Calculated properties

## CdI2-type VBr2 (space group P-3m1), sheet, 2 layers
LDA results
remark: not the ground state
largest spin moment on one atom: 2.529 μB

## FeOBr (space group P2/c)
rVV10 results
largest spin moment on one atom: 3.454 μB

## Br2N3S2V (space group P-1), neutral S on the N site (site 2 of 3), calculated in a cell of 32 atoms
HSE06+D3(BJ) results
remark: doubtful: differences from other cells or methods may come from unequal k-meshes, smearings or other settings
largest spin moment on one atom: 1.061 μB

## Mn2As2O7 (space group C2/m), (110) surface, 5.2 Å film
r2SCAN+rVV10 results
remark: not the ground state; doubtful: the result may have an error that comes from the set-up or the analysis
largest spin moment on one atom: 4.291 μB

## SiO2 (space group P1), Nb substituting for Si (site 2 of 4), 5% Nb
DD-RSH-CAM results
remark: doubtful: differences from other cells or methods may come from unequal k-meshes, smearings or other settings
largest spin moment on one atom: 0.505 μB

## AuBa2Sb (space group Fm-3m), neutral Au on the Sb site, calculated in a cell of 32 atoms
r²SCAN results
largest spin moment on one atom: 0.237 μB

## CaMo2O6 (space group C2/m)
PBEsol results
largest spin moment on one atom: 0.391 μB

## Al3FeSi2Zr3 (space group P31m), neutral Fe on the Zr site, calculated in a cell of 27 atoms
LAK results
largest spin moment on one atom: 3.157 μB

## Ca3MnNiO6 (space group R-3c)
r²SCAN results
remark: not the ground state
largest spin moment on one atom: 2.580 μB
observed: ordered moment 2.2 μB (for Mn, neutron powder diffraction)

## Ag2CoO6TeZn (space group C2)
r²SCAN results
largest spin moment on one atom: 2.671 μB
median energy of the optical transitions: 6.901 eV
energy of mixing from Ag2Zn2TeO6 and Ag2Co2TeO6 in the C2/m structure: -0.144 meV/atom

## Cs4RuO4 (space group I4/m), (100) surface, 17.0 Å film
r2SCAN+D3(BJ) results
remark: not the ground state
largest spin moment on one atom: 1.142 μB

## CmCl3 (space group P63/m)
PBEsol results
largest spin moment on one atom: 6.676 μB

## Ca5Se4Te (space group I4/m), neutral H in an interstitial position, calculated in a cell of 30 atoms
r²SCAN results
remark: doubtful
largest spin moment on one atom: 0.436 μB

## BiBrMnS2 (space group C2/m)
HSE06 results
remark: not the ground state
largest spin moment on one atom: 4.623 μB

## alpha-O4TeV
r²SCAN results
largest spin moment on one atom: 0.819 μB

## CuF6NaRb2 (space group Fm-3m)
r²SCAN results
largest spin moment on one atom: 1.156 μB

## InGa3Al4P8 (space group R3m), neutral P vacancy (site 8 of 8), 48-atom cell
TASK results
largest spin moment on one atom: 0.125 μB

## CuF3Na (space group Pnma), (100) facet, slab thickness = 11.1 Å
PBEsol results
remark: doubtful: two programs disagree under PBEsol
largest spin moment on one atom: 0.695 μB

## Cr3Cs2KTe6 (space group C2/m)
PBEsol+SOC results
largest spin moment on one atom: 3.153 μB
largest orbital moment on one atom, in size: 0.022 μB

## Au3C6KN6Ni (space group P312)
vdW-DF2 results
largest spin moment on one atom: 1.590 μB

## O3ScY (space group Pnma), Re substituting for Sc, 1 of 8 replaced
HSE06 results
remark: doubtful: two programs disagree under PBEsol
largest spin moment on one atom: 1.222 μB

## ilmenite O3SnZn, Re substituting for Zn, 1 of 8 replaced
PBEsol results
remark: doubtful: differences from other cells or methods may come from unequal k-meshes, smearings or other settings
largest spin moment on one atom: 1.590 μB

## CaCoF4 (space group I41/a), (101) facet, slab thickness = 9.4 Å
HSE06 results
largest spin moment on one atom: 2.712 μB

## AlClS, neutral vacancy on the Al sublattice in a sheet, calculated in a cell of 36 atoms
PBEsol results
largest spin moment on one atom: 0.460 μB

## MoSn2O6 (space group P42/mnm), (001) surface, 19.4 Å film
HISS results
largest spin moment on one atom: 1.305 μB

## Li11PbNb4O16 (space group P2)
PBEsol results
largest spin moment on one atom: 0.423 μB

## IrLi2Na2O4 (space group C2/m)
r²SCAN results
largest spin moment on one atom: 0.539 μB

## RhAg2F8 (space group C2/m), (001) surface, 8.7 Å film
HSE06 results
largest spin moment on one atom: 0.713 μB

## BaCoO8S2 (space group C2/m)
vdW-DF2 results
largest spin moment on one atom: 2.637 μB

## FeHO2 (space group P1), Co substituting for Fe (site 2 of 2), 1 of 16 replaced
HSE06 results
largest spin moment on one atom: 4.201 μB

## wolframite NiO4W
LDA+U results
remark: not the ground state
largest spin moment on one atom: 1.767 μB
observed: ordered moment 2.25 μB (single crystal, for Ni, single-crystal neutron diffraction)

## MnP2Rb2S6 (space group P21/c)
r²SCAN results
largest spin moment on one atom: 4.506 μB